DFT results

| Crystal | Space group | Case | Method | Remark | Result | experiment |
|---|---|---|---|---|---|---|
| TiNbVBi | I4/mmm | +0.5% biaxial strain in the (100) plane | r2SCAN | without LO-TO splitting | highest zone-center phonon 252 cm⁻¹ | - |
| ZrTiCu2Si4 | P4mm | - | r2SCAN | - | computed band gap 0.00 eV | - |
| VPd2Zn | No. 123 | - | r2SCAN | - | formation energy -0.38 eV per atom | - |
| CaZn2GaAl | No. 119 | - | HSE06 | - | computed band gap 0.00 eV | - |
| Sc3As2S | No. 71 | biaxial ε∥ = -2%, (100) plane | LDA | - | energy relative to the unstrained cell 10.29 meV/atom; mean in-plane stress, positive in tension -4.616 GPa | - |
| Cd5HgS4Se2 | No. 156 | - | PBEsol | - | electron effective mass 0.06 electron masses | - |
| RbAu2PTe4 | I222 | - | MACE-MPA-0 (machine-learned potential) | - | volume 35.7 Å³ per atom | - |
| RbCsMgBr4 | No. 107 | - | r2SCAN | - | formation energy -2.01 eV per atom | - |
| MgZrPdAg | No. 216 | - | PBEsol | - | volume 17.7 Å³ per atom | - |
| AgAlO2 | P63/mmc | - | r2SCAN | - | lattice constant a 2.880 Å; lattice constant c 12.26 Å; density 6.293 g/cm³; mean distance to the nearest neighbour 1.965 Å | a = 2.896, c = 12.219 Å (diffraction) |
| AgAuAl2S4 | No. 82 | - | HSE06 | - | highest zone-centre vibration of the computed cell 443.2 cm⁻¹ | - |
| CaNiCuSi | No. 186 | - | r2SCAN | - | formation energy -0.45 eV per atom | - |